Simulation summary

## CoAgNi in P3m1
EAM (force field) results
average volume per atom: 13.4 Å3/atom

## Eu$_{2}$PdIn$_{8}$ in P4/mmm, No. 123
PBE+U results
average volume per atom: 26.1 Å3/atom

## MnNi3 in Pmmm
PBE results
average volume per atom: 11.5 Å3/atom
experiment: MnNi3 (Pm-3m): volume = 11.60 Å³/atom (diffraction)

## rock-salt InAs
LDA results
average volume per atom: 22.2 Å3/atom
experiment: InAs (F-43m): volume = 27.79 Å³/atom (diffraction)

## Ag$_{3}$Cu$_{4}$Al$_{5}$ in Cmm2, No. 35, under 10 GPa
PBEsol results
average volume per atom: 13.8 Å3/atom

## Ti$_{2}$NbVN$_{4}$ in C2/m, No. 12, ε$_{biax}$ = +2.4% in the (001) plane
PET-MAD-S 1.6 (machine-learned potential) results
average volume per atom: 9.9 Å3/atom

## Sc$_{5}$InAlN$_{7}$ in Cm, No. 8, ε$_{biax}$ = -2.4% in the (001) plane
PBEsol results
average volume per atom: 10.6 Å3/atom

## 1T-SnS$_{2}$, ε$_{biax}$ = -3.6% in the (0001) plane
revPBE+D3(BJ) results
average volume per atom: 20.6 Å3/atom

## HfTiN in Pmn21, +1.6% uniaxial strain along [010]
r2SCAN results
average volume per atom: 13.9 Å3/atom

## Cu$_{2}$ZrN$_{2}$ in P$\bar{3}$m1, No. 164
PBEsol results
average volume per atom: 10.8 Å3/atom

## GaB5As6 in Pmm2, -2% uniaxial strain along [001]
MACE-MPA-0 (machine-learned potential) results
average volume per atom: 15.0 Å3/atom

## L10 NiFe, uniaxial [001] strain of +0.75%
PBE results
average volume per atom: 11.3 Å3/atom
experiment: unstrained NiFe (P4/mmm): volume = 11.49 Å³/atom (diffraction)